Calculated properties

Formula, Space group, Case, lab value, Functional, Remark, Result
B11 TiAg, P4/nmm, -, -, PBEsol+DMFT, -, highest long-lived on-site d-electron moment in the paramagnetic (PM) phase 0.088 Bohr magnetons; maximum short-time (τ = 0) d-shell moment 1.673 Bohr magnetons
LiYB4H16, P-42m, "neutral missing boron atom (v_B), 44-atom cell", -, HSE06+D3(BJ), -, calculated widest DOS gap near the Fermi level E_F 4.580 eV; calculated energy separation between the highest filled and lowest empty states 1.620 eV; total spin moment m_s of the cell 1 Bohr magnetons; maximum local spin moment 0.381 Bohr magnetons
NiSi2, Fm-3m, -, volume = 13.17 Å³/atom (diffraction), r²SCAN+rVV10, -, mean atomic volume 12.9 A^3/atom
barium fluorosilicate (BaSiF6), Fm-3m, "(110) surface plane, 12.1 Å film", -, DFT-LDA, -, IP 7.71 eV
Zr3ZnN, Cmcm, "neutral missing zirconium atom (v_Zr) (15-fold site), 30-atom cell, from the pure elements", -, BEEF-vdW, doubtful: it includes the strain energy of another functional's geometry, ΔE_f 3.19 eV
V6Ge2P, P31m, "neutral missing vanadium atom (Va_V) (13-fold site), 27-atom cell, from the pure elements", -, HSE, doubtful: it includes the strain energy of another functional's geometry, ΔE_f 2.28 eV
La6SnSb, P4/mmm, -, -, HSE03, -, "near-Fermi-level density of states (DOS, window half-width ≈ 0.4 eV) 1.048 states/eV per atom"
ZrCu3, P63/mmc, "(10-10) surface plane, 9.7 Å film", -, HISS, -, "near-Fermi-level density of states (DOS, window half-width ≈ 0.2 eV) 0.354 states/eV per atom"
Mg3Pd4Al2, P-3m1, "(0001) surface plane, 8.4 Å film", -, SevenNet-0 (machine-learned potential), -, surface energy per unit area 0.75 J/m^2
LaNiIn, P31m, "substitutional cadmium on the indium site (Cd_In), 1 in 9", -, GGA-PBEsol, -, "near-Fermi-level density of states (DOS, window half-width ≈ 0.4 eV) 0.720 states/eV per atom"
CsAuNH3, C2/c, "substitutional barium on the cesium site (Ba_Cs), 1 in 8", -, r²SCAN+D3(BJ), doubtful, total spin moment m_s of the cell 0.166 Bohr magnetons; maximum local spin moment 0.008 Bohr magnetons
CrCo4, I4/m, -, -, GGA-PBEsol, doubtful, mean atomic volume 10.3 A^3/atom
NaAgN2O4, Fdd2, "(100) surface plane, 9.6 Å film", -, GGA-PBEsol, -, mean nearest-neighbor separation 1.507 Å; z_max − z_min of the slab's atomic positions 8.481 Å; minimum atomic pair distance r_min 1.244 Å
Cd3Hg3Zn2Se8, Cmm2, "substitutional antimony on the selenium site (Sb_Se) (next to 2 Cd, 1 Hg and 1 Zn), 1 in 16", -, r²SCAN+SOC, doubtful: it includes the strain energy of another functional's geometry, energy of substitution 2.02 eV
Li2OsCl6, R-3, "sheet, 2 layers", -, r²SCAN, -, "near-Fermi-level density of states (DOS, window half-width ≈ 0.2 eV) 0.502 states/eV per atom; spin polarization P close to the Fermi level -100 %; maximum local spin moment 1.318 Bohr magnetons"
W3As5Br, Cm, far pair, -, HSE, -, "near-Fermi-level density of states (DOS, window half-width ≈ 0.4 eV) 0.366 states/eV per atom"
LN-type zinc metatitanate, -, "substitutional palladium on the titanium site (Pd_Ti), 1 in 8", undoped ZnTiO3 (R-3): band gap = 3.1 eV, HSE, -, calculated widest DOS gap near the Fermi level E_F 3.242 eV; calculated energy separation between the highest filled and lowest empty states 3.242 eV
Hf4AlP, P4/mcc, "substitutional titanium on the hafnium site (Ti_Hf), 1 in 16", -, TM, -, energy of substitution 0.21 eV
HfPd2Ag, P4/mmm, "neutral silver antisite on the hafnium site (Ag_Hf), 32-atom cell, from the pure elements", -, r²SCAN, -, ΔE_f 1.43 eV
In2GaAs3, Pm, "substitutional sulfur on the arsenic site (S_As) (site 3 of 6), 1 in 12", -, HSE, doubtful: it includes the strain energy of another functional's geometry, energy of substitution 0.29 eV
Mn3SnN, Cmcm, -, "Mn3SnN (perovskite, Pm-3m): saturation moment per atom = 0.396 μB (ferromagnetic, per Mn atom)", HSE, doubtful: it relaxed to a cell whose proportions differ from the given one's by over 8%, net magnetic moment μ 2.57 Bohr magnetons per atom
ScNiP, Pnma, "(010) surface plane, 7.4 Å film", -, GGA-PBEsol, -, WF 3.93 eV
V3Cr5, P4/mmm, -, -, PET-OMat-S (machine-learned potential), -, formation energy from the elements -0.08 eV atom⁻¹
Cs3BP2, C2/c, "(110) surface, 6.6 Å film", -, DFT-LDA, -, conduction band minimum below the vacuum level 0.62 eV
In7PAs4Sb2, P1, "neutral As-on-Sb antisite (site 1 of 2), 28-atom cell, from the pure elements", -, MACE-MPA-0 (machine-learned potential), -, ΔE_f -0.31 eV
CsLiTiF6, P312, -, -, GGA-PBEsol, -, Debye temperature from elastic constants 240.7 K
delafossite LaCuO2, R-3m, "substitutional iron on the copper site (Fe_Cu), 1 in 8", -, HSE, doubtful: it includes the strain energy of another functional's geometry, energy of substitution 0.14 eV
Nb4InTe4Se4, F-43m, -, -, WC, -, "near-Fermi-level density of states (DOS, window half-width ≈ 0.4 eV) 0.625 states/eV per atom"
Sc5NiAg4, P4/mmm, "(110) surface plane, 4.6 Å film", -, r²SCAN, -, mean nearest-neighbor separation 2.684 Å; z_max − z_min of the slab's atomic positions 2.438 Å; minimum atomic pair distance r_min 2.442 Å
ThCrS3, Pnma, "(100) surface plane, 7.1 Å film", -, HSE, not the ground state, calculated band-gap energy 2.02 eV
Hf3Ir2RhAl3, P-62m, "(10-10) surface plane, 6.2 Å film", -, GGA-PBEsol, -, WF 3.89 eV
SrRhGe2Si, I4mm, "neutral missing silicon atom (v_Si), 45-atom cell", -, r²SCAN, -, "near-Fermi-level density of states (DOS, window half-width ≈ 0.4 eV) 0.363 states/eV per atom"